{"formula": "Pt", "sg": "Fm-3m", "xc": "MACE-MPA-0 (machine-learned potential)", "VRH shear modulus G [GPa]": 49.09, "E_VRH [GPa]": 138.2, "elastic stiffness coefficient c11 [GPa]": 292.8, "elastic stiffness coefficient c12 [GPa]": 228.8, "elastic stiffness coefficient c44 [GPa]": 65.46, "lab value": "shear modulus 60.9 GPa (fcc), Young's modulus 166 GPa (fcc), C11 347 GPa (fcc), C12 245.8 GPa (single crystal, 300 K, inelastic X-ray scattering), C44 77 GPa (fcc)"}
{"formula": "CsCl-type SiRu", "sg": "Pm-3m", "xc": "PBE", "VRH shear modulus G [GPa]": 105.5, "E_VRH [GPa]": 278.0, "elastic stiffness coefficient c11 [GPa]": 494.1, "elastic stiffness coefficient c12 [GPa]": 132.8, "elastic stiffness coefficient c44 [GPa]": 72.48, "ν (Hill average)": 0.317}
{"formula": "cubic Rb2TaNbO6", "sg": "Fm-3m, cubic", "xc": "PBE", "VRH shear modulus G [GPa]": 120.1, "E_VRH [GPa]": 293.9, "elastic stiffness coefficient c11 [GPa]": 370.7, "elastic stiffness coefficient c12 [GPa]": 80.63, "elastic stiffness coefficient c44 [GPa]": 105.8}
{"formula": "Au3Cu5Sn8", "sg": "P-3m1", "xc": "SevenNet-0 (machine-learned potential)", "VRH shear modulus G [GPa]": 15.28, "E_VRH [GPa]": 42.95, "elastic stiffness coefficient c11 [GPa]": 93.76, "elastic stiffness coefficient c12 [GPa]": 74.59, "elastic stiffness coefficient c13 [GPa]": 60.83, "elastic stiffness coefficient c33 [GPa]": 103.7}
{"formula": "Pb2ZrHfO6", "sg": "P4/mmm", "xc": "MACE-MPA-0 (machine-learned potential)", "VRH shear modulus G [GPa]": 79.91, "E_VRH [GPa]": 206.6, "elastic stiffness coefficient c11 [GPa]": 267.6, "elastic stiffness coefficient c12 [GPa]": 134.9, "elastic stiffness coefficient c13 [GPa]": 95.48, "elastic stiffness coefficient c33 [GPa]": 307.3}
{"formula": "Cu3Au-type MnNi3", "xc": "SevenNet-l3i5 (machine-learned potential)", "VRH shear modulus G [GPa]": 70.03, "E_VRH [GPa]": 186.1, "elastic stiffness coefficient c11 [GPa]": 235.3, "elastic stiffness coefficient c12 [GPa]": 153.6, "elastic stiffness coefficient c44 [GPa]": 100.5, "ν (Hill average)": 0.329}
{"formula": "rhombohedral Bi2Te3", "sg": "R-3m, rhombohedral", "xc": "PBE+D3(BJ)", "VRH shear modulus G [GPa]": 23.55, "E_VRH [GPa]": 58.65, "elastic stiffness coefficient c11 [GPa]": 75.11, "elastic stiffness coefficient c12 [GPa]": 18.23, "elastic stiffness coefficient c13 [GPa]": 27.64, "lab value": "shear modulus 18 GPa (polycrystal, 300 K, resonant ultrasound), Young's modulus 32 GPa, C11 68.47 GPa (single crystal, 300 K), C12 21.77 GPa (single crystal, 300 K), C13 27.04 GPa (single crystal, 300 K, sound velocity)"}
{"formula": "tetragonal Cs2BrI", "sg": "P4/mmm, tetragonal", "xc": "RPBE", "VRH shear modulus G [GPa]": 2.51, "E_VRH [GPa]": 6.77, "elastic stiffness coefficient c11 [GPa]": 19.20, "elastic stiffness coefficient c12 [GPa]": 1.48, "elastic stiffness coefficient c13 [GPa]": 1.68}
{"formula": "rhombohedral InAlSb2", "sg": "R3m, rhombohedral", "case": "with the lattice vectors of GaAlSb2", "xc": "LDA", "VRH shear modulus G [GPa]": 26.43, "E_VRH [GPa]": 71.19, "elastic stiffness coefficient c11 [GPa]": 118.4, "elastic stiffness coefficient c12 [GPa]": 59.43, "elastic stiffness coefficient c13 [GPa]": 53.82}
{"formula": "InS", "sg": "Pnnm", "xc": "PBE", "VRH shear modulus G [GPa]": 14.78, "E_VRH [GPa]": 34.65, "ν (Hill average)": 0.172, "aggregate compressional wave velocity VP [km s⁻¹]": 2.827, "isotropic aggregate VS [km s⁻¹]": 1.779}
{"formula": "fcc Cu", "xc": "GFN1-xTB (tight binding)", "VRH shear modulus G [GPa]": 18.56, "E_VRH [GPa]": 51.29, "elastic stiffness coefficient c11 [GPa]": 87.62, "elastic stiffness coefficient c12 [GPa]": 64.34, "elastic stiffness coefficient c44 [GPa]": 25.38, "ν (Hill average)": 0.381, "lab value": "shear modulus 46 GPa (99.90% pure), Young's modulus 125 GPa (fcc, 298 K), C11 168.4 GPa (cubic, single crystal, 298 K), C12 122 GPa (cubic, 298 K), C44 75.6 GPa (single crystal, 300 K, ultrasonic pulse-echo), Poisson's ratio 0.35 (fcc, 293 K)"}
{"formula": "monoclinic Pb7SeTe6", "sg": "C2/m, monoclinic", "xc": "GFN1-xTB (tight binding)", "VRH shear modulus G [GPa]": 49.01, "E_VRH [GPa]": 125.5}
{"formula": "orthorhombic HfZrSiGeO8", "sg": "Imm2, orthorhombic", "xc": "SevenNet-0 (machine-learned potential)", "VRH shear modulus G [GPa]": 106.6, "E_VRH [GPa]": 275.3, "ν (Hill average)": 0.291, "aggregate compressional wave velocity VP [km s⁻¹]": 7.550, "isotropic aggregate VS [km s⁻¹]": 4.101, "Debye temperature ΘD from the average sound velocity [K]": 614.8}
{"formula": "orthorhombic BeS2", "sg": "Cccm, orthorhombic", "xc": "r2SCAN", "VRH shear modulus G [GPa]": 13.85, "E_VRH [GPa]": 37.31, "ν (Hill average)": 0.347, "aggregate compressional wave velocity VP [km s⁻¹]": 5.527, "isotropic aggregate VS [km s⁻¹]": 2.676, "Debye temperature ΘD from the average sound velocity [K]": 324.9}
{"formula": "monoclinic PdPtNi2", "sg": "P2/m, monoclinic", "xc": "SevenNet-0 (machine-learned potential)", "VRH shear modulus G [GPa]": 62.44, "E_VRH [GPa]": 169.6, "ν (Hill average)": 0.358, "aggregate compressional wave velocity VP [km s⁻¹]": 4.686, "isotropic aggregate VS [km s⁻¹]": 2.201, "Debye temperature ΘD from the average sound velocity [K]": 309.8}
{"formula": "cubic LiPd7", "sg": "Fm-3m, cubic", "xc": "GFN1-xTB (tight binding)", "VRH shear modulus G [GPa]": 18.94, "E_VRH [GPa]": 54.13, "elastic stiffness coefficient c11 [GPa]": 145.5, "elastic stiffness coefficient c12 [GPa]": 118.5, "elastic stiffness coefficient c44 [GPa]": 23.75, "ν (Hill average)": 0.429}
{"formula": "rhombohedral La3Ni2", "sg": "R-3, rhombohedral", "xc": "PET-OMat-S (machine-learned potential)", "VRH shear modulus G [GPa]": 6.78, "E_VRH [GPa]": 19.33, "elastic stiffness coefficient c11 [GPa]": 53.19, "elastic stiffness coefficient c12 [GPa]": 38.77, "elastic stiffness coefficient c13 [GPa]": 36.53, "elastic stiffness coefficient c33 [GPa]": 56.77}
{"formula": "rock-salt PbTe", "sg": "Fm-3m, cubic", "xc": "PBE", "VRH shear modulus G [GPa]": 24.38, "E_VRH [GPa]": 60.50, "elastic stiffness coefficient c11 [GPa]": 105.8, "elastic stiffness coefficient c12 [GPa]": 5.42, "elastic stiffness coefficient c44 [GPa]": 14.35, "ν (Hill average)": 0.241, "lab value": "shear modulus 22 GPa (cubic, polycrystal, 293 K, isotropic average from single-crystal data), Young's modulus 58 GPa, C11 108 GPa (303.2 K, measured by Houston et al.), C12 7.64 GPa (single crystal, 303.2 K), C44 13.43 GPa (single crystal, 303.2 K), Poisson's ratio 0.256 (isotropic average of measured elastic constants)"}
{"formula": "2H-ZnSe", "xc": "PBE", "VRH shear modulus G [GPa]": 26.79, "E_VRH [GPa]": 69.57, "elastic stiffness coefficient c11 [GPa]": 95.56, "elastic stiffness coefficient c12 [GPa]": 43.11, "elastic stiffness coefficient c13 [GPa]": 32.06, "lab value": "ZnSe (F-43m): shear modulus 28.9 GPa (polycrystal, ultrasonic pulse-echo overlap); ZnSe (zincblende, F-43m): Young's modulus 67 GPa"}
{"formula": "Al2BiAs", "sg": "P-4m2", "xc": "PBE", "VRH shear modulus G [GPa]": 29.02, "E_VRH [GPa]": 72.98, "elastic stiffness coefficient c11 [GPa]": 94.32, "elastic stiffness coefficient c12 [GPa]": 20.59, "elastic stiffness coefficient c13 [GPa]": 36.07, "elastic stiffness coefficient c33 [GPa]": 77.24}
{"formula": "cubic IrAl3", "sg": "Pm-3m, cubic", "xc": "PET-OMAD-S (machine-learned potential)", "VRH shear modulus G [GPa]": 44.63, "E_VRH [GPa]": 124.4, "ΔE relative to Pmm2 [meV per atom]": -6.08, "ν (Hill average)": 0.394, "aggregate compressional wave velocity VP [km s⁻¹]": 5.664, "isotropic aggregate VS [km s⁻¹]": 2.372}
{"formula": "high quartz (SiO2)", "xc": "SevenNet-0 (machine-learned potential)", "VRH shear modulus G [GPa]": 33.34, "E_VRH [GPa]": 92.27, "ΔE relative to Pna21 [meV per atom]": 11.61, "ν (Hill average)": 0.384, "aggregate compressional wave velocity VP [km s⁻¹]": 8.637, "isotropic aggregate VS [km s⁻¹]": 3.749, "lab value": "shear modulus 41.5 GPa (high quartz, high-temperature phase), Young's modulus 99.1 GPa (beta quartz), Poisson's ratio 0.194 (beta quartz), longitudinal speed of sound 6.964 km/s (β-quartz, single crystal, 1000 K, Hill average from single-crystal constants, resonance), transverse speed of sound 4.015 km/s (β-quartz, single crystal, 1000 K, Hill average from single-crystal constants, resonance)"}
{"formula": "orthorhombic Nb2PbS", "sg": "Imm2, orthorhombic", "xc": "SevenNet-0 (machine-learned potential)", "VRH shear modulus G [GPa]": 25.60, "E_VRH [GPa]": 72.33, "ν (Hill average)": 0.413, "aggregate compressional wave velocity VP [km s⁻¹]": 4.349, "isotropic aggregate VS [km s⁻¹]": 1.676, "Debye temperature ΘD from the average sound velocity [K]": 210.7}
{"formula": "monoclinic In3Cu5O4", "sg": "C2/m, monoclinic", "xc": "SevenNet-0 (machine-learned potential)", "VRH shear modulus G [GPa]": 9.95, "E_VRH [GPa]": 28.34}
{"formula": "bcc W", "xc": "SevenNet-l3i5 (machine-learned potential)", "VRH shear modulus G [GPa]": 90.49, "E_VRH [GPa]": 248.2, "elastic stiffness coefficient c11 [GPa]": 455.5, "elastic stiffness coefficient c12 [GPa]": 254.6, "elastic stiffness coefficient c44 [GPa]": 84.38, "lab value": "shear modulus 150 GPa, Young's modulus 407 GPa (bcc, 298 K), C11 522.4 GPa (single crystal, 300 K), C12 198 GPa (bcc), C44 160 GPa (bcc)"}
{"formula": "trigonal Cd2SeTe", "sg": "P3m1, trigonal", "xc": "LDA", "VRH shear modulus G [GPa]": 13.75, "E_VRH [GPa]": 37.98, "ΔE relative to P-4m2 [meV per atom]": 6.37}
{"formula": "cubic Al3BP4", "sg": "P-43m, cubic", "xc": "PBE", "VRH shear modulus G [GPa]": 59.19, "E_VRH [GPa]": 147.1, "elastic stiffness coefficient c11 [GPa]": 152.3, "elastic stiffness coefficient c12 [GPa]": 66.38, "elastic stiffness coefficient c44 [GPa]": 73.38}
{"formula": "tetragonal MoGeSi", "sg": "I4mm, tetragonal", "xc": "PET-OMat-S (machine-learned potential)", "VRH shear modulus G [GPa]": 140.8, "E_VRH [GPa]": 333.1, "elastic stiffness coefficient c11 [GPa]": 325.4, "elastic stiffness coefficient c12 [GPa]": 112.5, "elastic stiffness coefficient c13 [GPa]": 81.18, "elastic stiffness coefficient c33 [GPa]": 376.8}
{"formula": "orthorhombic Li4Pd3AuPb4", "sg": "C222, orthorhombic", "xc": "SevenNet-0 (machine-learned potential)", "VRH shear modulus G [GPa]": 4.62, "E_VRH [GPa]": 13.38}
{"formula": "trigonal Hg4Zn4S7Se", "sg": "P3m1, trigonal", "xc": "PET-OMat-S (machine-learned potential)", "VRH shear modulus G [GPa]": 21.98, "E_VRH [GPa]": 58.25, "elastic stiffness coefficient c11 [GPa]": 80.33, "elastic stiffness coefficient c12 [GPa]": 40.83, "elastic stiffness coefficient c13 [GPa]": 38.23, "elastic stiffness coefficient c33 [GPa]": 108.0}
{"formula": "cubic HfOS", "sg": "P213, cubic", "xc": "optB88-vdW", "VRH shear modulus G [GPa]": 59.84, "E_VRH [GPa]": 158.2, "elastic stiffness coefficient c11 [GPa]": 225.1, "elastic stiffness coefficient c12 [GPa]": 108.9, "elastic stiffness coefficient c44 [GPa]": 61.04}
{"formula": "MgIr2O4", "sg": "Fd-3m", "xc": "PBEsol", "VRH shear modulus G [GPa]": 38.52, "E_VRH [GPa]": 107.9, "elastic stiffness coefficient c11 [GPa]": 228.2, "elastic stiffness coefficient c12 [GPa]": 156.2, "elastic stiffness coefficient c44 [GPa]": 40.29}